[MACE-MPA-0 (machine-learned potential)] HfLiNO in P-6m2: volume = 12 Å³ per atom
[r2SCAN+D3(BJ)] MAX-phase AlNTi₂, (0001) plane strained biaxially by +0.5%: volume = 13 Å³ per atom
[PET-MAD-S 1.6 (machine-learned potential)] Ag2CdGeTe4 in I-4: volume = 32 Å³ per atom
[OFR2] silver aluminum oxide in P6₃/mmc, uniaxially strained by +1.5% along [1-100]: volume = 11 Å³ per atom [experimental value: unstrained AgAlO2 (P63/mmc): volume = 11.09 Å³/atom (diffraction)]
[SevenNet-0 (machine-learned potential)] BaSeBr in Immm, -4.5% uniaxial strain along [010]: volume = 37 Å³ per atom
[PBEsol+D3(BJ)] rock-salt calcium telluride in Fm-3m, (001) plane strained biaxially by -3.6%: volume = 28 Å³ per atom [experimental value: unstrained CaTe (Fm-3m): volume = 31.93 Å³/atom (diffraction)]
[PET-OMat-S+D3(BJ) (machine-learned potential)] ordered BiSeI₀.₂₅Br₀.₇₅ in Cm: volume = 32 Å³ per atom
[PET-OMAD-S (machine-learned potential)] LaNaSe₄Sr₂ in P2/m: volume = 29 Å³ per atom
[OFR2] Zn3SnSeTe3 in P4/mmm: volume = 24 Å³ per atom
[r²SCAN] Sc4InAl in Amm2: volume = 22 Å³ per atom
[vdW-DF2] Au₃C₆LiNa₂ in R32: volume = 20 Å³ per atom
[optB88-vdW] BaMg₂S₃ in P-3m1: volume = 23 Å³ per atom
[PET-OMat-S (machine-learned potential)] ordered CsNa₁.₅Li₀.₅Sb₀.₅As₀.₅ in Pm: volume = 36 Å³ per atom
[r²SCAN] dimolybdenum boride in P-31m: volume = 13 Å³ per atom [experimental value: Mo2B (I4/mcm): volume = 12.15 Å³/atom (diffraction)]
[PET-OMat-S (machine-learned potential)] Al₂CuIr in Fm-3m: volume = 14 Å³ per atom
[PET-OMat-S+D3(BJ) (machine-learned potential)] ordered In₀.₅Ga₀.₅BN₂ in Amm2, uniaxially strained by +2.4% along [010]: volume = 9 Å³ per atom
[r2SCAN+SOC] Hf₃O₈Sn in P-43m: volume = 11 Å³ per atom
[HSE03] BiHf₂Sb₂Sn in Cm: volume = 24 Å³ per atom
[DFT-LDA] Ba₂O₉Sc₄Sr in R-3m: volume = 14 Å³ per atom
[r2SCAN+SOC] Mg₂PtZn₃ in R-3m: volume = 16 Å³ per atom
[GGA-PBEsol] ordered Cd₀.₂Hg₀.₂Zn₀.₆S in R3m: volume = 21 Å³ per atom
[r²SCAN] Co₃GePdSi₃ in R3: volume = 12 Å³ per atom
[HSE] Al₂RhRu₂Ti in P4mm: volume = 14 Å³ per atom
[HSE] PSbSiZn in I2₁2₁2₁: volume = 23 Å³ per atom